First-principles data

* tetragonal In₃TiZr₄(100) surface [#139], film thickness 10.8 Å: PBEsol calculated band-gap energy 0.00 eV
* monoclinic Sc₅MgSe₆(010) surface [#12], film thickness 5.7 Å: GAM density of states within about 0.2 eV of the Fermi energy 0.717 states/eV per atom
* cubic AgAuMg₂ [#225], Ca-on-Mg substitution, 1/16 substitution: MS0 density of states within about 0.4 eV of the Fermi energy 0.279 states/eV per atom
* monoclinic Nb₂PtTe₆ [#12], isolated sheet, 1-layer: vdW-DF-C09 density of states within about 0.2 eV of the Fermi energy 0.242 states/eV per atom
* monoclinic SnCaBa₂Te₄ [#10], neutral Ca vacancy, 32-atom cell, μi = μi(pure element): r2SCAN formation energy 5.77 eV
* ScPdSi [Pnma], (001) surface, 11.2 Å film: r2SCAN+SOC E_surf 1.88 J/m2
* orthorhombic Al₂GaBAs₄ [#25], neutral antisite As on the Al sublattice, 64-atom supercell: r2SCAN average nearest-neighbor outward relaxation at the defect site 0.144 Å, maximum atomic displacement in the host lattice 0.187 Å
* tetragonal CoYGe [#129], Ce-on-Y substitution, 1/8 substitution: PBEsol lattice parameter a 4.035 Å, c 6.513 Å, average nearest-neighbor distance at the 10-coordinate dopant site 2.974 Å, atomic volume change ΔΩ/Ω0 1.126 %
* hexagonal Al₃Ga₂IrSc₃(10-10) surface [#189], film thickness 23.0 Å: PBEsol E_surf 1.79 J/m2
* scheelite-type zirconium silicate, Cd-on-Si substitution, 1/8 substitution: DD-RSH-CAM calculated largest spacing between adjacent energy levels near the Fermi level 4.745 eV, calculated E_LUMO − E_HOMO 0.000 eV, total magnetic moment per cell 2 μB, maximum site-projected spin moment 0.335 μB; vs experiment: undoped ZrSiO4 (I41/amd): band gap = 7.1 eV (estimate from synchrotron-excited luminescence spectra)
* Heusler InAu₂Th: r2SCAN lattice parameter a 7.145 Å, ρ_calc 13.49 g/cm3, average nearest-neighbour interatomic distance 3.094 Å, smallest interatomic separation 3.094 Å; vs experiment: a = 7.07 Å (diffraction)
* Ga3AlP2Sb2 [P3m1], neutral P-on-Al antisite, 32-atom cell: r2SCAN+rVV10+SOC density of states within about 0.4 eV of the Fermi energy 0.184 states/eV per atom
* monoclinic AlTa₅ [#10]: r2SCAN lattice parameter a 4.519 Å, unit-cell edge length b 3.449 Å, c 7.169 Å, ρ_calc 14.59 g/cm3, average nearest-neighbour interatomic distance 2.816 Å, average bond length from Al to its 14 closest atoms 3.024 Å
* rhombohedral CuY₂Mg₃ [#166], Ca-on-Y substitution, 1/8 substitution: r2SCAN+SOC density of states within about 0.4 eV of the Fermi energy 0.776 states/eV per atom
* trigonal CuNiCo₄(11-20) surface [#156], film thickness 6.1 Å: vdW-DF workfunction 4.11 eV
* La2PbI2 [P-3m1], sheet, 1 layer: optB86b-vdW E_form -1.29 eV/atom